Simulation summary

When HgTe (F-43m) is measured, the shear modulus is 14.7 GPa, the Young's modulus is 39.4 GPa (290 K, Hill average from single-crystal stiffnesses), the C11 is 54.8 GPa (zincblende, 290 K), the C12 is 38.1 GPa (zincblende, 290 K), the C44 is 20.4 GPa (single crystal, 290 K) and the Poisson's ratio is 0.344 (isotropic average of measured elastic constants). At the PBEsol level, coloradoite (mercury(II) telluride) shows a polycrystalline shear modulus in the Voigt-Reuss-Hill approximation of 14.26 GPa, an isotropic Young's modulus in the Voigt–Reuss–Hill (VRH) scheme of 38.42 GPa, a C11 of 52.56 GPa, a C12 of 36.56 GPa, a C44 of 21.00 GPa and a νH of 0.347.
According to PBEsol on HSE06 bands + spin-orbit coupling, GeSiC2 (P-6m2) (+2.25% shear strain between [11-20] and [0001]) has an isotropic average of the electron mobility at room temperature of 154.0 cm²/Vs and a directionally averaged hole mobility at room temperature of 48.46 cm²/Vs.